First-principles data

When CrGdO3 (Pnma) (transition: Néel) is calculated with HSE06 fit to orders, the θ_CW (HSE06, fit to magnetic configurations) is -63 K. When it is measured, the Curie-Weiss temperature is -20 K (magnetic susceptibility).
When Mn3Ca2O8 (C2/m) (transition: either) is calculated with HSE06 fit to orders, the θ_CW (HSE06, fit to magnetic configurations) is -9 K. Measurements on it find a Curie-Weiss temperature of -150.5 K (by magnetic susceptibility, on a polycrystal).